DFT results

| Formula | Space group | Case | measured | Functional | Remark | Result |
|---|---|---|---|---|---|---|
| ZrIrHg | Cmcm, No. 63 | - | - | DFT (LDA) | - | net magnetization 0.00 μ_B/atom |
| ScMnB2 | Pnma, No. 62 | - | - | DFT (r2SCAN) | - | atomic volume 10.7 A^3/atom |
| Ni3In2S2 | R-3m | - | - | DFT (r2SCAN) | - | net magnetization 0.00 μ_B/atom |
| HgZn2Te3 | Cc, No. 9 | - | - | r2SCAN+rVV10 | - | net magnetization 0.00 μ_B/atom |
| Mg7Hg24RhSe32 | P-43m | - | - | r2SCAN+rVV10 | - | largest local moment 1.49 Bohr magnetons; magnetisation μ0M 0.00 T; absolute spin polarisation at the Fermi level 0.00 %; magnetic energy difference ΔE = E_other − EFM (lowest-energy other order) -10 meV per magnetic atom |
| Sr2Ag5Sn3 | Ibam | (101) surface | - | DFT (r2SCAN) | - | WF 3.92 eV |
| Y2MoO6 | P2/c | (013) surface, on: anion, u: Mo 0 | - | r2SCAN+U with 0 eV on Mo | - | adsorption energy of atomic hydrogen on a surface anion -1.48 eV |
| Sc2Hf4TiTaN10 | Cm, No. 8 | - | - | DFT (r2SCAN) | - | atomic volume 11.6 A^3/atom |
| V4P3S | P6_3/mmc, No. 194 | - | - | DFT (r2SCAN) | - | net magnetization 0.03 μ_B/atom |
| Be2TeSe | Pmc21 | - | - | r2SCAN+rVV10 | - | ρ 4.74 g cm⁻³; formation energy ΔEcp relative to the most competing phases 38 meV per atom; atomisation energy per atom 3.91 eV atom⁻¹ |
| CsSbSe3 | P2_1, No. 4 | - | - | hybrid DFT (HSE06) | - | theoretical smallest valence-to-conduction band separation at the same k-point 2.00 eV; theoretical Eg^SOC 1.85 eV |
| LuPtP | P-6m2 | - | - | DFT (r2SCAN) | - | net magnetization 0.00 μ_B/atom |
| Sc12Hf6Ti6C17 | P-3m1, No. 164 | - | - | DFT (r2SCAN) | - | enthalpy of formation -0.77 eV atom⁻¹ |
| Mn8AlSi7N16 | P-4, No. 81 | neutral vacancy on the N sublattice | - | DFT (r2SCAN) | - | M_tot(with vacancy) − M_tot(pristine) 0.14 Bohr magnetons |
| Ti3NbTc4 | I4/mmm | - | - | DFT (r2SCAN) | - | compression modulus 224 GPa |
| Bi4O7 | P-1, No. 2 | - | bulk modulus 101 GPa (synchrotron powder XRD in a diamond anvil cell) | r2SCAN+rVV10 | - | compression modulus 91 GPa |
| Sc2(CN2)3 | R-3c | - | - | DFT (r2SCAN) | - | net magnetization 0.00 μ_B/atom |
| In3Se4 | R-3m, No. 166 | neutral vacancy on the In sublattice | - | r2SCAN+rVV10 | - | M_tot(with vacancy) − M_tot(pristine) 0.00 Bohr magnetons |
| Rh2TiGa | P4/mmm, No. 123 | - | - | DFT (PBEsol) | - | modulus of rigidity (G) 65 GPa; Young modulus 177 GPa |
| K(HNO3)2(NO3) | P1, No. 1 | - | - | r2SCAN+rVV10 | - | modulus of rigidity (G) 6 GPa; Young modulus 15 GPa |
| lithium orthomolybdate | R-3, No. 148 | - | formation enthalpy -363.36 kcal/mol (298 K) | hybrid DFT (HSE06) | - | enthalpy of formation -2.19 eV atom⁻¹ |
| BaGa2Te4 | P4/nbm, No. 125 | - | - | r2SCAN+rVV10 | - | enthalpy of formation -0.93 eV atom⁻¹ |
| Ba5(BO3)3Br | P2_1, No. 4 | - | - | r2SCAN+rVV10 | - | enthalpy of formation -3.03 eV atom⁻¹ |
| AsPO5(110) slab | C2/c, No. 15 | - | - | r2SCAN+rVV10 | - | ionization potential (IP) 9.63 eV |
| Cu2CdGeO4 | P2/c | (001) surface | - | DFT (r2SCAN) | - | surface formation energy 0.62 J/m² |
| Fe3Si | P63/mmc | - | Fe3Si (Fm-3m): ordered moment 1.2 μB (for Fe), saturation magnetisation 1.24 T | DFT (r2SCAN) | - | largest local moment 2.51 Bohr magnetons; magnetisation μ0M 1.82 T; absolute spin polarisation at the Fermi level 17 % |
| Ca2Cd15Al2Si6O32 | P-1, No. 2 | - | - | DFT (r2SCAN) | - | theoretical smallest valence-to-conduction band separation at the same k-point 2.09 eV |
| corundum-type Ti2O3 | R-3c | - | work function 3.9 eV (single crystal, (10-12) face, UHV cleaved) | r2SCAN, for its lowest face | - | E_surf 1.26 J/m²; electron work function 2.93 eV |
| LiBa3BiTe2 | Cmce | (010) surface | - | r2SCAN+rVV10 | - | surface formation energy 0.43 J/m² |
| Zr5MoN6 | C2/m | - | - | DFT (r2SCAN) | - | compression modulus 270 GPa |
| Co8Si(211) slab | I4/mmm, No. 139 | - | - | DFT (r2SCAN) | - | surface formation energy 2.42 J/m² |
| ZnWN2 | P6_3mc, No. 186 | temperature: 300 | - | Boltzmann equation in r2SCAN | without scattering by electrons | average κL at room temperature (BTE, r2SCAN) 25.26 W/m·K; worst-direction phonon thermal conductivity kph at room temperature (Boltzmann transport, r2SCAN) 12.08 W/m·K; ratio of κL in the most conductive direction to that in the least conductive at room temperature (Boltzmann transport, r²SCAN) 2.63 |